Q: What does GFN1-xTB (tight binding) give for WMo2VS8 in Pmm2 (remark: doubtful: it relaxed to a cell whose proportions differ from the given one's by over 8%)?
A: The bulk elastic modulus is 50 GPa.

Task: estimate the PET-OMat-S (machine-learned potential) result for VTi3O8 in P-4m2.
Answer: bulk elastic modulus 174 GPa

Task: estimate the rigid-ion Morse (force field) result for MnZnO2 in Pmc21.
Answer: bulk elastic modulus 113 GPa

Q: What does SevenNet-0 (machine-learned potential) give for BaSnHf2O6 in P4/mmm?
A: The bulk elastic modulus is 169 GPa.

Q: What does r2SCAN give for GaScCu2O4 in P-3m1?
A: The bulk elastic modulus is 157 GPa.

Task: estimate the PET-OMat-S (machine-learned potential) result for Re2Zn2O7 in Fd-3m.
Answer: bulk elastic modulus 151 GPa

Q: What does PBE give for TaAlBa2O6 in P4/mmm?
A: The bulk elastic modulus is 156 GPa.

Q: What does LDA give for SnSi5 in P3m1?
A: The bulk elastic modulus is 84 GPa.

Q: What does PBE give for Na2AgInP2 in P-4m2?
A: The bulk elastic modulus is 42 GPa.

Task: estimate the PET-OMat-S (machine-learned potential) result for GeO2 in R32.
Answer: bulk elastic modulus 43 GPa
Experimentally, GeO2 (rutile, P42/mnm) has a bulk modulus of 257.6 GPa (ultrasonics).

Task: estimate the rev-vdW-DF2 result for MoWTe4 in P-6m2.
Answer: bulk elastic modulus 40 GPa

Task: estimate the PBEsol result for cubic perovskite PbSnO3 in Pm-3m.
Answer: bulk elastic modulus 160 GPa

Task: estimate the PBE result for Al2NiMo in Fm-3m.
Answer: bulk elastic modulus 157 GPa

Q: What does PET-OMAD-S (machine-learned potential) give for Al7Rh3TiW in P312?
A: The bulk elastic modulus is 144 GPa.

Q: What does PBEsol give for GaBiAu2O4 in P-3m1?
A: The bulk elastic modulus is 118 GPa.

Q: What does PET-OMat-S (machine-learned potential) give for C15 HfNi2 in Fd-3m?
A: The bulk elastic modulus is 174 GPa.

Q: What does PBEsol give for In3AlGa2As6 in P31m?
A: The bulk elastic modulus is 61 GPa.

Q: What does MACE-MPA-0 (machine-learned potential) give for In4TeSeS2 in Pm (remark: doubtful: it relaxed to a cell whose proportions differ from the given one's by over 8%)?
A: The bulk elastic modulus is 21 GPa.

Task: estimate the PET-OMat-S (machine-learned potential) result for TiZnH6 in Imma (remark: doubtful: it relaxed to a cell whose proportions differ from the given one's by over 8%).
Answer: bulk elastic modulus 34 GPa

Task: estimate the PBEsol result for SrCaSn2O6 in P4/mmm.
Answer: bulk elastic modulus 160 GPa

Q: What does MACE-MPA-0 (machine-learned potential) give for TiSiC2 in P3m1?
A: The bulk elastic modulus is 176 GPa.

Task: estimate the optB88-vdW result for GaN in P-6m2.
Answer: bulk elastic modulus 87 GPa
In experiments on GaN (wurtzite, P63mc), the bulk modulus is 204 GPa.

Task: estimate the PBE result for diamond cubic Sn.
Answer: bulk elastic modulus 36 GPa
In experiments on it, the bulk modulus is 43 GPa (diamond cubic (alpha)).

Task: estimate the MACE-MPA-0 (machine-learned potential) result for ZrHfN2 in C2/m.
Answer: bulk elastic modulus 263 GPa

Task: estimate the SevenNet-0 (machine-learned potential) result for Zr2GeO6 in P-3m1.
Answer: bulk elastic modulus 203 GPa

Q: What does r2SCAN+rVV10 give for Sb2STe2 in R3m?
A: The bulk elastic modulus is 36 GPa.

Task: estimate the PBE result for Y2O3 in P2_1/m.
Answer: bulk elastic modulus 136 GPa
Experiment gives Y2O3 (Ia-3) a bulk modulus of 145 GPa.

Q: What does MACE-MPA-0 (machine-learned potential) give for Rh2CuP2I2 in F-43m?
A: The bulk elastic modulus is 51 GPa.

Q: What does r2SCAN give for rock-salt HgS in Fm-3m?
A: The bulk elastic modulus is 77 GPa.
Measurements on HgS (cinnabar, P3121) find a bulk modulus of 19.4 GPa (powder, compressibility data).

Q: What does SevenNet-0 (machine-learned potential) give for Co3NiPt in P3m1?
A: The bulk elastic modulus is 180 GPa.

Q: What does PET-OMat-S (machine-learned potential) give for Co6VGe3Si3 in P6mm?
A: The bulk elastic modulus is 181 GPa.

Task: estimate the MACE-MPA-0 (machine-learned potential) result for rhombohedral Sb in R-3m.
Answer: bulk elastic modulus 37 GPa
In the lab, it shows a bulk modulus of 39.7 GPa.